DFT (PBEsol) gives Sn4S5SeTe2 (Cm) (+4.5% biaxial strain in the (010) plane) an atomic volume of 27.5 Å³ per atom.
As measured, unstrained In9Co2K (P6/mmm) has a volume of 23.63 Å³/atom (293 K, diffraction). MACE-MPA-0 (machine-learned potential) gives In9Co2K (P6/mmm) (-3% equibiaxial strain in (10-10)) an atomic volume of 23.8 Å³ per atom.
DFT (PBEsol) predicts that Nb5Al2C3 (R-3m) (+2.25% biaxial strain in the (0001) plane) has an atomic volume of 14.0 Å³ per atom.
MACE-MPA-0 (machine-learned potential) gives B20 CoGe (P213) an atomic volume of 12.4 Å³ per atom.